Simulation summary

In the lab, In0.5Ga0.5As (alloy, F-43m) shows a band gap of 0.72 eV (polycrystal, 300 K, direct, n = 5e16 to 2.5e18 cm-3, photoconductivity). When ordered In0.5Ga0.5As (Cmmm, orthorhombic) is calculated with r2SCAN meta-GGA, the calculated band gap is 0.39 eV. When Sr5Ca3Ni2S12 (R32) is calculated with DFT-LDA (remark: doubtful: it includes the strain energy of another functional's geometry), the formation energy is -1.75 eV/atom. We ran DFT-LDA on an atomically thin sheet of TiTe2 (P63mc, hexagonal) (N = 4 layers) and found that its density of states within about 0.2 eV of the Fermi level is 0.522 states/eV per atom. In the lab, PdS (P42/m) shows a = 6.429, c = 6.608 Å (diffraction). When vysotskite (PdS) (P42/m) is calculated with r2SCAN meta-GGA, the lattice constant a is 6.474 Å and the lattice constant c is 6.636 Å. We ran HSE06 hybrid DFT on BaAs2 (Pc, monoclinic) and found that its calculated widest gap near the Fermi level is 0.905 eV and its calculated gap between filled and empty levels is 0.905 eV. We ran SevenNet-0 (machine-learned potential) on V_Co^0 in a sheet of CoPtSe4 (36-atom supercell, referenced to the pure elements) and found that its formation energy is 1.60 eV. We ran r2SCAN+D3(BJ) on Cu_Ti in corundum-type Ti2O3 (1/16 substitution) and found that its substitution energy is 3.77 eV. We ran HSE06 hybrid DFT on YIr4Ga6 (001) (I-42m, tetragonal) (film 13.8 angstroms in thickness) (remark: doubtful: it includes the strain energy of another functional's geometry) and found that its surface energy is 1.71 J/m2. When Zr3VTe8 (R-3m, rhombohedral) is calculated with rVV10, the elastic constant C13 is 15.73 GPa, the elastic constant C33 is 37.59 GPa, the elastic constant C44 is 4.02 GPa, the largest spin moment on one atom is 1.665 μB and the Poisson's ratio (Hill average) is 0.334. When SrPb2F6 (001) (Immm, orthorhombic) (film 12.4 angstroms in thickness) is calculated with HSE06 hybrid DFT, the mean distance to the nearest neighbour is 2.450 Å, the distance between the film's outermost nuclei is 10.13 Å and the shortest distance between two atoms is 2.402 Å. When FrNa2P (Pmmn, orthorhombic) is calculated with mBEEF, the formation energy is -0.37 eV/atom. When V_Te^0 in a sheet of InSiTe3 (30 atoms per supercell) is calculated with HSE06 hybrid DFT (remark: doubtful: the step to a band edge, which was taken from another method's bands, may not hold here), the calculated widest gap near the Fermi level is 1.474 eV and the calculated gap between filled and empty levels is 1.474 eV.